* TaMg<sub>2</sub>N<sub>3</sub> (space group C2/c, No. 15), +0.75% uniaxial strain along [010]: mBEEF volume per atom 12.1 A^3/atom
* osmium(IV) sulfide (space group Pnnm, No. 58): PBEsol volume per atom 15.2 A^3/atom [expt.: OsS2 (Pa-3): volume 14.79 Å³/atom (diffraction)]
* CuBaPS<sub>4</sub> (space group I-4, No. 82): r²SCAN0 volume per atom 26.4 A^3/atom
* Pb<sub>3</sub>La<sub>4</sub> (space group R-3, No. 148): HSE06 (remark: doubtful: this method may have relaxed the cell to another structure than the given one) volume per atom 35.5 A^3/atom [expt.: Pb3La4 (I-43d): volume 33.81 Å³/atom (diffraction)]